Compound & Space group & Method & Result & expt. \\
\hline
Rh2TiSn & I4/mmm & LAK & a-axis lattice constant 4.184 Å; lattice parameter c 7.413 Å & - \\
tantalum nickel sulfide & Cmcm & DFT (PBE) & a-axis lattice constant 3.425 Å; unit-cell parameter b 13.614 Å; lattice parameter c 15.192 Å & a = 3.415, b = 12.146, c = 15.097 Å (orthorhombic, earlier experimental structure determination, on the paper's own axes) \\